DFT results

VTaK2O6 (P4/mmm, tetragonal) by PET-MAD-S 1.6 (machine-learned potential) -> compression modulus 187 GPa
ordered Mg0.5Zn0.5O (C2/m, monoclinic) by DFT-PBEsol -> shortest O–neighbor distance in the first coordination shell 2.092 Å, largest O–ligand distance in the first coordination shell 2.145 Å
Sn4SSeTe2 (Pmm2) by DFT-PBE (remark: without LO-TO splitting) -> highest-frequency Γ mode without LO–TO splitting 173 cm^-1
K2HF (P4/mmm, tetragonal), +3% biaxial strain in the (110) plane by DFT-PBEsol -> lowest ω_opt(Γ) (< 0 if imaginary) 84.63 cm^-1, average electronic part of the relative permittivity 2.372, mean long-wavelength refractive index 1.540
Ni3PtRu3Fe (P-4m2, tetragonal) by DFT-PBE -> enthalpy of formation 0.06 eV/atom
ordered Zr0.5Ti0.5N (P4/mmm, tetragonal) by LAK -> D(E) averaged from about 0.2 eV below to about 0.2 eV above EF 0.395 states/eV per atom, mean carrier speed at the Fermi energy 7.648 10⁵ m/s
Ni3Pt2Fe3 (P4mm, tetragonal), -4.5% uniaxial strain along [110] by MACE-MPA-0 (machine-learned potential) -> E_strained − E_unstrained 24.42 meV atom⁻¹, σ_uniaxial (tensile > 0) -14.82 GPa
ScBiSe2Te, two-dimensional structure by DFT-PBE -> E_vac − E_CBM 5.05 eV
Zr2MoC2N (P3m1, trigonal) by DFT (LDA) -> D(E) averaged from about 0.2 eV below to about 0.2 eV above EF 0.371 states/eV per atom
InGaAl2Sb4 (Pmm2), at 2 GPa by DFT-PBEsol -> electron effective mass 0.13 m₀
V2Hf3N5 (Immm, orthorhombic) by DFT-r2SCAN -> enthalpy of formation -1.74 eV/atom
low-temperature 4H-MnSrO3 by DFT-r2SCAN (remark: not the ground state) -> largest atomic spin magnetic moment 2.775 Bohr magnetons [experiment: ordered moment 2.27 μB (4-layer polytype, for Mn, neutron powder diffraction)]
Mo3NbN4 (P-3m1, trigonal) by AM05+SOC -> D(E) averaged from about 0.2 eV below to about 0.2 eV above EF 0.458 states/eV per atom
Cu (Fm-3m) by DFT-PBE -> D(E) averaged from about 0.2 eV below to about 0.2 eV above EF 0.304 states/eV per atom, mean carrier speed at the Fermi energy 10.91 10⁵ m/s, G_VRH 50.25 GPa, VRH Young's modulus 134.5 GPa, C44 77.73 GPa, polycrystalline transverse sound velocity 2.390 km/s [experiment: shear modulus 46.4 GPa (polycrystal, 293 K, annealed electrolytic copper), Young's modulus 130 GPa (soft), C44 75.3 GPa (fcc, single crystal, 298 K), transverse speed of sound 2325 m/s (293 K)]
ordered NaTa0.5Nb0.5O3 (P4/mmm, tetragonal), -4.5% uniaxial strain along [100] by HSE06@PBE -> calculated band gap Eg 3.62 eV
In3Y3Sc2O12 (R3, rhombohedral) by DFT-PBEsol -> calculated band gap Eg 2.99 eV